First-principles data

Ba4ZrTiSn2O12 (space group I4/mmm) by MACE-MPA-0+D3(BJ) (machine-learned potential) → bulk modulus 147 GPa
Mg₂Ge₃O₈ (100) (space group C2/m), 9.7 Å film by r2SCAN → CBM depth below vacuum 1.7 eV
lithium aluminum gallium oxide (Li₃Al₂GaO₆) (space group C2/m), (010) facet, 4.3 Å film by PBEsol → ionization potential 5.5 eV
Zr₃CN₂ (space group P3̄m1), Ta-on-Zr substitution (Ta_Zr) (next to 3 C and 3 N), 1 in 12 by PBEsol → D(E) averaged from about 0.4 eV below to about 0.4 eV above EF 0.315 states/eV per atom
Mg₂SnGeO₆ (space group R3), Si-on-Ge substitution (Si_Ge), 1 in 4 by PBE0@PBE → calculated largest gap near EF 5.726 eV, calculated energy gap between occupied and unoccupied states 5.726 eV
Ge₂N₂O (space group Cmc2₁) by PBE → average volume per atom 14 Å³/atom [observed: volume = 13.68 Å³/atom (diffraction)]
VO2, (100) film, about 11 Å thick by PBEsol → D(E) averaged from about 0.2 eV below to about 0.2 eV above EF 0.470 states/eV per atom, near-EF spin polarization 82.65 %, largest on-site spin moment 1.240 Bohr magnetons
tantalum titanium carbide (Ta₃TiC₄) (space group Pm3̄m), P-on-C substitution (P_C) (next to 6 Ta), 1 in 16 by r2SCAN → lattice parameter a 4.480 angstrom, average of the 6 shortest interatomic distances from the doping site 2.399 angstrom, per-atom volume change ΔV/V0 3.242 %
B1 zinc oxide by PW91 → average volume per atom 10 Å³/atom [observed: ZnO (P63mc): volume = 11.90 Å³/atom (298 K, diffraction)]
Ta (space group Im-3m), (001) surface, 10.0 Å film by PBE → mean NN distance 2.797 angstrom, geometric slab thickness excluding atomic radii 7.940 angstrom, shortest interatomic distance 2.765 angstrom
Cs₂SiCl₃F₃ (space group Fmm2) by HSE06@PBE → calculated Eg 6.1 eV
BiSbTe₃ (space group R3m), 2D slab, 2 layers by LDA → ionization potential 4.9 eV
TiO2(B) (space group C2/m), (100) surface, 11.8 Å film by PBE → surface energy per unit area 0.7 J/m² [observed: TiO2 (rutile, P42/mnm): mean surface energy = 2.2 J/m² (anhydrous surface)]
hafnium scandium nitride (HfSc₃N₄) (space group Pm3̄m), C-on-N substitution (C_N) (next to 2 Hf and 4 Sc), 1 in 16 by SevenNet-0 (machine-learned potential) → substitution energy 2.3 eV
MnP-type rhodium germanide (001), 6.5 Å film by PBEsol → electron work function 4.7 eV
SnCuO2 (space group P4mm), sheet, 3 layers by LDA (remark: doubtful) → D(E) averaged from about 0.2 eV below to about 0.2 eV above EF 0.469 states/eV per atom
WMo3S8 (space group Pmm2), neutral W-on-Mo antisite (site 1 of 3), 24-atom cell, from the pure elements by r²SCAN+D3(BJ) → formation enthalpy 0.2 eV
Nb-Sn-Pb compound Nb₆SnPb (space group Pm3̄), In-on-Sn substitution (In_Sn), 1 in 4 by PBEsol → lattice parameter a 5.280 angstrom, average of the 12 shortest interatomic distances from the doping site 2.951 angstrom, per-atom volume change ΔV/V0 0.030 %
B20 PtAl (space group P213), neutral B interstitial, 32-atom cell, Al-rich by LDA (remark: doubtful: it includes the strain energy of another functional's geometry) → formation enthalpy 2.4 eV
alpha-beryllium iodide by SevenNet-l3i5+D3(BJ) (machine-learned potential) → average volume per atom 31 Å³/atom [observed: volume = 34.29 Å³/atom (diffraction)]
ordered InTe₀.₅Se₀.₅ (space group Cm), 2D slab, 1 layer by LDA (remark: doubtful) → ionization potential 5.8 eV
cubic silver oxide (111) (space group Pn3̄m), 8.1 Å film by PBE+D3(BJ) (remark: doubtful: it includes the strain energy of another functional's geometry) → surface energy per unit area 0.7 J/m²
indium (In) (space group I4/mmm) by PBE → average volume per atom 28 Å³/atom [observed: volume = 25.49 Å³/atom (diffraction)]
O'3-sodium nickel oxide (100) (space group C2/m), 10.1 Å film by optB88-vdW (remark: doubtful: the gap is so narrow that the bands may be crossed or inverted) → calculated Eg 0.1 eV
SbSeI (space group Pnma), Te substituting for I, 12.5% Te by LDA → total spin magnetic moment of the cell 0.974 Bohr magnetons, largest on-site spin moment 0.579 Bohr magnetons
β-silicon nitride, neutral N-site vacancy (V_N) (site 2 of 2), 28-atom cell, N-rich by r2SCAN → formation enthalpy 6.1 eV
Mg3Zn5Te8 (space group Cm) by PET-MAD-S 1.6 (machine-learned potential) → average volume per atom 30 Å³/atom
PdTe2 (space group Pa-3), (001) surface, 13.3 Å film by LDA → electron work function 4.8 eV
Co-Pt-Cu-Al compound CoPt₂CuAl₈ (space group Cmmm) by WC → D(E) averaged from about 0.4 eV below to about 0.4 eV above EF 0.451 states/eV per atom
IrAl3 (space group R-3m), (11-20) surface, 8.6 Å film by r2SCAN → D(E) averaged from about 0.2 eV below to about 0.2 eV above EF 0.432 states/eV per atom
GaSe, neutral Ga-on-Se antisite in a sheet, 32-atom cell by HSE06 (remark: doubtful) → calculated largest gap near EF 0.968 eV
MgZnSe2 (space group P3m1), (11-20) surface, 8.3 Å film by PBE → ionization potential 6.0 eV